When Y2Zr2O7 [Fd-3m] (-2.4% biaxial strain in the (001) plane, other dimensions held) is calculated with DFT-PBEsol (remark: doubtful), the direction-averaged hole mass m$_h$ (harmonic mean) is 0.816 m_0.
When Ti$_2$ZrHfSe$_8$ [No. 10] is calculated with PET-MAD-S 1.6 (machine-learned potential) (remark: doubtful: it includes the strain energy of another functional's geometry), the E$_f$ is -1.41 eV per atom.
We ran DFT-r2SCAN on Mg5Se4Te [I-4m2] and found that its direction-averaged hole mass m$_h$ (harmonic mean) is 0.726 m_0.
We ran PET-OMat-S (machine-learned potential) on Pd$_2$LaP$_2$ [No. 139] (remark: without LO-TO splitting) and found that its highest-frequency Γ mode without LO–TO splitting is 365 cm-1.
When zinc blende gallium phosphide is calculated with DFT-PBE, the atomic volume is 20.8 Å³/atom. In experiments on it, the volume is 20.24 Å³/atom (diffraction).
When L10 CuAu [No. 123] (+1% equibiaxial strain in (001)) is calculated with DFT-PBEsol (remark: doubtful), the average Fermi velocity is 9.401 10⁵ m/s, the elastic strain energy is 1.769 meV atom⁻¹ and the average in-plane stress (σ$_{xx}$ + σ$_{yy}$)/2 (tensile > 0) is 0.807 GPa.
We ran B3LYP on In₂GaAlN₄ [R3m] and found that its calculated smallest valence-to-conduction band gap at the same k-point is 1.803 eV.
When Zn$_2$Cd$_3$MgS$_6$ [No. 156] is calculated with PET-OMat-S+D3(BJ) (machine-learned potential), the E$_f$ is -0.86 eV per atom.
When Ni$_3$Pt$_3$FeMn [No. 115] (-3% equibiaxial strain in (001)) is calculated with DFT-PBE, the atomic volume is 12.9 Å³/atom.
We ran PBE+D3(BJ) on Sn$_6$AgCuAu$_4$ [No. 156] (+1.5% [0001] uniaxial strain) and found that its mean density of states in a window of roughly ±0.4 eV centred on E$_F$ is 0.344 states/eV per atom.
We ran PBE+D3(BJ) on MoSSe [No. 156] (+1% equibiaxial strain in (0001)) and found that its atomic volume is 18.7 Å³/atom.
When GaInSSe [No. 160] (-0.8% equibiaxial strain in (0001)) is calculated with HSE06@PBE, the calculated band-gap energy is 1.56 eV.